Computed values

With GGA-PBE, we obtain for ReMoO$_{6}$ in Amm2, No. 38 (remark: doubtful: it includes the strain energy of another functional's geometry) a heat of formation of -1.7 eV atom⁻¹.
Calculations on an isolated sheet of SnSb$_{2}$S$_{2}$Te$_{2}$ (+1% in-plane biaxial strain) with GGA-PBEsol yield an electron effective mass of 0.29 m_e.
Calculations on P in Cmce, No. 64 with PBE+D3(BJ) yield a density of states within about 0.2 eV of the Fermi energy of 0.043 states/eV per atom.
Calculations on AuCuPtSn in F-43m, No. 216 with SevenNet-l3i5 (machine-learned potential) (remark: without LO-TO splitting) yield an ω$_{max}$(Γ) of 137 1/cm.
Calculations on Gd$_{2}$O$_{2}$Se in P-3m1, No. 164 (-0.75% strain applied along the [0001] axis) with HSE06 hybrid DFT yield a max. atomic spin moment m$_{s}$ of 6.867 μ_B.
Calculations on LaPt$_{3}$B in P6/mmm, No. 191 (under biaxial strain of -1.6% in the (0001) plane) with LDA+SOC yield a density of states within about 0.2 eV of the Fermi energy of 0.412 states/eV per atom.
Calculations on Zn$_{3}$SeTe$_{2}$ in Cmc2$_{1}$, No. 36 (under biaxial strain of +3% in the (001) plane) with GGA-PBE yield an atomic volume of 29 Å³ per atom.
Calculations on InAl$_{3}$P$_{2}$As$_{2}$ in Pmm2, No. 25 (-0.8% strain applied along the [100] axis) with HSE06@PBE yield a theoretical E$_{g}$ (direct) of 1.992 eV.
With r2SCAN meta-GGA, we obtain for Al$_{2}$SbAs in P-4m2, No. 115 a lattice parameter a of 4.192 Å, a lattice parameter c of 5.938 Å, a ρ of 3.990 g/cm3 and an average nearest-neighbor distance of 2.537 Å.
With HSE06@PBE, we obtain for Lu$_{2}$CdS$_{4}$ thiospinel (under biaxial strain of -0.8% in the (001) plane) a theoretical E$_{g}$ (direct) of 2.149 eV. As measured, unstrained Lu2CdS4 (Fd-3m) has a band gap of 2.5 eV (powder, 300 K, optical).
Calculations on CdHg4Te5 in I-4m2 (-0.75% biaxial strain in the (100) plane) with Stillinger-Weber (force field) yield an E$_{strain}$ of 0.794 meV per atom and a mean in-plane stress (negative in compression) of -0.502 GPa.
With PET-OMat-S (machine-learned potential), we obtain for NaLiMg2Pd2H6 in P-3m1 a minimum optical phonon frequency ω$_{min}$ at the Γ point (imaginary modes negative) of -554.2 1/cm.
Calculations on Co$_{2}$AlO$_{4}$ in Fd-3m, No. 227 with r2SCAN meta-GGA yield a magnetization M of 1.0 μB per atom.
With r2SCAN meta-GGA, we obtain for alpha-Sn in Fd-3m a density of states within about 0.2 eV of the Fermi energy of 0.032 states/eV per atom.
Calculations on YSi$_{2}$TaO$_{8}$ in I-4m2, No. 119 with GGA-PBEsol yield an elastic constant C$_{13}$ of 138.0 GPa, an elastic constant C$_{33}$ of 485.5 GPa, an elastic constant C$_{44}$ of 94.33 GPa, a Poisson's ratio (Hill) of 0.302, an isotropic aggregate V$_{P}$ of 7.809 km/s and a S-wave velocity of the polycrystalline material of 4.160 km/s.
Calculations on orthorhombic tridymite (SiO$_{2}$) in C222$_{1}$, No. 20 (+2.25% shear deformation between [001] and [010]) with MACE-MPA-0 (machine-learned potential) yield an E$_{strain}$ of 0.920 meV per atom and a shearing stress of 0.824 GPa.
Calculations on TiNb$_{3}$Cu$_{6}$Al$_{2}$ in P-3m1, No. 164 with GGA-PBE yield a density of states within about 0.4 eV of the Fermi energy of 0.732 states/eV per atom.
With PET-OMAD-S (machine-learned potential), we obtain for Hf2VCN2 in P3m1 an elastic constant C$_{44}$ of 187.3 GPa, a Poisson's ratio (Hill) of 0.238, an isotropic aggregate V$_{P}$ of 6.277 km/s, a S-wave velocity of the polycrystalline material of 3.680 km/s and an elastic Debye temperature θ$_{D}$ of 552.2 K.
With GGA-PBE, we obtain for CoH$_{3}$ in R-3c, No. 167 an atomic volume of 6 Å³ per atom.
With r2SCAN meta-GGA, we obtain for tausonite (SrTiO$_{3}$) (remark: without LO-TO splitting) an ω$_{max}$(Γ) of 535 1/cm. Experimentally, it has a highest zone-centre phonon of 546 cm⁻¹ (cubic perovskite, earlier experimental reports).
Calculations on V3Al2N in P4132 (+3% biaxial strain in the (001) plane) with GGA-PBEsol yield a density of states within about 0.4 eV of the Fermi energy of 0.645 states/eV per atom, an E$_{strain}$ of 24.83 meV per atom and a mean in-plane stress (negative in compression) of 10.87 GPa.
Calculations on SrMgVO4 in I4mm with BLYP yield a magnetization M of 0.1 μB per atom.
Calculations on LiVF$_{5}$ in C2/c, No. 15 (magnetic ordering: ferromagnetic) with r2SCAN meta-GGA yield a theoretical energy band gap of 0.7 eV.
With GGA-PBEsol, we obtain for Li2Pt7Pd7 in C2 (+1.5% biaxial strain in the (001) plane) an atomic volume of 15 Å³ per atom.
With GGA-PBEsol, we obtain for tetragonal WSi$_{2}$ (+1.2% strain applied along the [110] axis) a density of states within about 0.2 eV of the Fermi energy of 0.084 states/eV per atom, an E$_{strain}$ of 2.748 meV per atom and a σ (uniaxial, tension positive) of 5.466 GPa.
With GGA-PBEsol, we obtain for Zr$_{2}$InB in P6$_{3}$/mmc, No. 194 an atomic volume of 19 Å³ per atom.
With r²SCAN+SOC, we obtain for NbZn$_{2}$ in Fd-3m, No. 227 (remark: doubtful) a density of states at the Fermi level of 0.339 states/eV per atom.
With PET-OMAD-S+D3(BJ) (machine-learned potential), we obtain for CdZn$_{5}$Se$_{3}$Te$_{3}$ in P3m1, No. 156 a heat of formation of -0.4 eV atom⁻¹.
With r²SCANh, we obtain for MgZnPI in P3m1, No. 156 a theoretical energy band gap of 1.9 eV.
With EAM (force field), we obtain for TiTaW$_{2}$Mo$_{4}$ in R-3m, No. 166 (under biaxial strain of -1% in the (0001) plane) an E$_{strain}$ of 4.385 meV per atom and a mean in-plane stress (negative in compression) of -4.319 GPa.
With GGA-PBE, we obtain for GeSi$_{2}$N$_{4}$ in P2$_{1}$/m, No. 11 (under biaxial strain of +0.8% in the (001) plane) an E$_{strain}$ of 1.563 meV per atom and a mean in-plane stress (negative in compression) of 3.147 GPa.
Calculations on rutile VO$_{2}$ in P4$_{2}$/mnm, No. 136 (at 2.5 GPa) with DFT-LDA yield a density of states within about 0.2 eV of the Fermi energy of 0.765 states/eV per atom.